{"formula": "elpasolite (K₂NaAlF₆)", "case": "(111) in-plane biaxial strain of -0.75%", "xc": "PBEsol", "remark": "without LO-TO splitting", "highest zone-center phonon frequency [cm-1]": 580, "measured": "unstrained K2NaAlF6 (Fm-3m): highest zone-centre phonon 590 cm⁻¹ (infrared band)"}
{"formula": "AgLiClBr", "sg": "P3m1", "case": "+3% biaxial strain in the (10-10) plane", "xc": "PBE", "remark": "without LO-TO splitting", "highest zone-center phonon frequency [cm-1]": 263}